Computed values

Formula, Symmetry, Case, Functional, Remark, Result, lab value
Zr3GeO8, Fmm2, "Br at the O position (Br_O) (4-fold site), 1 in 16", HSE06, -, calculated widest gap near the Fermi level 3.278 eV; calculated gap between filled and empty levels 1.469 eV; net spin moment of the cell 1 μB; largest spin moment on one atom 0.318 μB, -
Sc2BaO4, I41/amd, "Pb at the Sc position (Pb_Sc), 1 in 8", HSE06, -, calculated widest gap near the Fermi level 3.013 eV; calculated gap between filled and empty levels 0.000 eV, -
InAuBa2O4, P4/mmm, -, HISS, -, calculated widest gap near the Fermi level 3.174 eV; calculated gap between filled and empty levels 3.174 eV, -
SnRhZrLi, F-43m, -, HSE06, -, calculated widest gap near the Fermi level 1.782 eV; calculated gap between filled and empty levels 1.782 eV, -
InSc2Y3N6, Cm, "P at the N position (P_N) (next to 2 In, 3 Sc and 1 Y), 1 in 12", r2SCAN, -, calculated widest gap near the Fermi level 0.815 eV; calculated gap between filled and empty levels 0.815 eV, -
AgY2NaSe4, P2/m, "neutral Ag-on-Se antisite (Ag_Se) (next to 1 Ag, 2 Na and 3 Y), 32-atom cell", DD-r2SCANH, -, calculated widest gap near the Fermi level 2.475 eV; calculated gap between filled and empty levels 0.000 eV, -
orthorhombic BeSiN2, Pna21, "B substituting for Si, 1 in 16", vdW-DF2, -, calculated widest gap near the Fermi level 5.648 eV; calculated gap between filled and empty levels 0.000 eV, -
TaBiO4, P-1, "Cr at the Bi position (Cr_Bi) (site 1 of 2), 1 in 4", HSE06, -, calculated widest gap near the Fermi level 3.701 eV; calculated gap between filled and empty levels 3.701 eV; net spin moment of the cell 3 μB, "undoped TaBiO4 (P-1): band gap = 2.77 eV (powder, UV-visible diffuse reflectance)"
SnPbLa2O6, R3, -, HSE06, -, calculated widest gap near the Fermi level 3.804 eV; calculated gap between filled and empty levels 3.804 eV, -
rhombohedral BiFeO3, R3c, "V substituting for Bi, 1 in 8", HSE06, doubtful, calculated widest gap near the Fermi level 2.699 eV, -
RhSrNaF6, P312, "neutral missing F atom (V_F), 27-atom cell", DD-r2SCANH, -, calculated widest gap near the Fermi level 7.082 eV; calculated gap between filled and empty levels 7.082 eV; net spin moment of the cell 1 μB; largest spin moment on one atom 0.711 μB, -
RbZn2BO3Br2, R32, "Se substituting for Br, 1 in 8", DD-RSH-CAM, "doubtful: the run may have ended in a false, metastable or unconverged electronic or spin state", calculated widest gap near the Fermi level 4.214 eV; calculated gap between filled and empty levels 0.000 eV, undoped RbZn2BO3Br2 (R32): optical gap = 5.79 eV (UV absorption edge)
hexagonal LiO, P63/mmc, "Au substituting for Li (site 2 of 2), 6.25% Au", mBJ, -, calculated widest gap near the Fermi level 3.897 eV; calculated gap between filled and empty levels 3.897 eV, "undoped LiO (P63/mmc): optical gap = 3.0 eV (powder, 295 K, UV/Vis diffuse reflectance)"
In3CuP2S2, P-4m2, -, PBEsol0, -, calculated widest gap near the Fermi level 1.568 eV; calculated gap between filled and empty levels 1.568 eV, -
Ga2S2Te, I41md, "Nb at the Ga position (Nb_Ga), 1 in 16", HSE06, -, calculated widest gap near the Fermi level 1.721 eV; calculated gap between filled and empty levels 1.721 eV; net spin moment of the cell 2 μB; largest spin moment on one atom 1.279 μB, -
BiLaO2Te, I4mm, -, HSE06, -, calculated widest gap near the Fermi level 1.414 eV; calculated gap between filled and empty levels 1.414 eV, -
ZnCd5Se6, P1, "Al at the Cd position (Al_Cd) (site 1 of 5), 1 in 10", vdW-DF2, -, calculated widest gap near the Fermi level 0.576 eV; calculated gap between filled and empty levels 0.000 eV, -
Zn7SeTe6, R3m, "neutral missing Te atom (V_Te) (site 1 of 6), 42-atom cell", MS1, -, calculated widest gap near the Fermi level 1.012 eV; calculated gap between filled and empty levels 1.012 eV, -
wolframite-type ScNbO4, P2/c, "Ba substituting for Nb, 1 in 4", HSE06, -, calculated widest gap near the Fermi level 2.433 eV; calculated gap between filled and empty levels 0.675 eV; net spin moment of the cell 3 μB; largest spin moment on one atom 0.655 μB, "undoped ScNbO4 (monoclinic wolframite-type, P2/c): band gap = 4.8 eV (powder, UV-vis diffuse reflectance)"
FeCrTl2F6, I4/mmm, "neutral interstitial F (F_i), 30-atom cell", HSE06, -, calculated widest gap near the Fermi level 1.999 eV; calculated gap between filled and empty levels 1.999 eV; net spin moment of the cell 23 μB; largest spin moment on one atom 3.738 μB, -
ordered Mg0.5Zn0.5Ga2O4, R3m, "neutral missing O atom (V_O) (next to 3 Ga and 1 Mg), 28-atom cell", TM, -, calculated widest gap near the Fermi level 1.782 eV; calculated gap between filled and empty levels 1.782 eV, "undoped Mg0.5Zn0.5Ga2O4 (alloy, spinel, Fd-3m): optical gap = 4.75 eV (single crystal, pseudo-direct, optical absorption)"
CuMg2As2O8, P-1, "neutral missing O atom (V_O) (site 1 of 4), 26-atom cell", HSE06, doubtful, calculated widest gap near the Fermi level 3.104 eV, -
ordered Ba0.5Sr0.5AgTeF, P4mm, "Pb at the Sr position (Pb_Sr), 1 in 4", optB88-vdW, -, calculated widest gap near the Fermi level 1.442 eV; calculated gap between filled and empty levels 1.442 eV, -
AlGa4BP6, P3m1, "neutral Al-on-B antisite (Al_B), 48-atom cell", HSE06, -, calculated widest gap near the Fermi level 1.371 eV; calculated gap between filled and empty levels 1.371 eV, -
Fr2AsP2, Fmmm, "neutral P vacancy, 30-atom cell", DD-r2SCANH, -, calculated widest gap near the Fermi level 1.370 eV; calculated gap between filled and empty levels 1.370 eV; net spin moment of the cell 1 μB; largest spin moment on one atom 0.232 μB, -
ZnN4H8Cl2, C2/m, "S at the Cl position (S_Cl), 1 in 6", GW (G₀W₀@r2SCAN), -, calculated widest gap near the Fermi level 3.446 eV; calculated gap between filled and empty levels 2.735 eV, -
ordered Mg0.375Cd0.125Zn0.5S, Cm, "neutral interstitial Cu (Cu_i), 32-atom cell", PBEsol, "doubtful: the moment doesn't fit the electron count, so bands are partly filled on this k-mesh", calculated widest gap near the Fermi level 1.242 eV; calculated gap between filled and empty levels 0.000 eV, -
Ti3Si5C8, Pm, -, HSE06, -, calculated widest gap near the Fermi level 1.835 eV; calculated gap between filled and empty levels 1.835 eV, -
SnCsF3, Pnma, "neutral missing F atom (V_F) (site 1 of 3), 40-atom cell", r2SCAN+D3(BJ)-ATM, -, calculated widest gap near the Fermi level 2.446 eV; calculated gap between filled and empty levels 0.416 eV, -
Cd2Zn5S7, R3m, "N substituting for S (site 5 of 7), 1 in 21", HSE06, -, calculated widest gap near the Fermi level 2.395 eV; calculated gap between filled and empty levels 0.000 eV, -
ordered In0.25Al0.75P0.75As0.25, Cm, -, DD-r2SCANH, -, calculated widest gap near the Fermi level 2.515 eV; calculated gap between filled and empty levels 2.515 eV, -
GaK4Br5, I4, "neutral missing Br atom (V_Br) (6-fold site), 30-atom cell", DD-RSH-CAM, -, calculated widest gap near the Fermi level 2.901 eV; calculated gap between filled and empty levels 2.488 eV; net spin moment of the cell 1 μB; largest spin moment on one atom 0.257 μB, -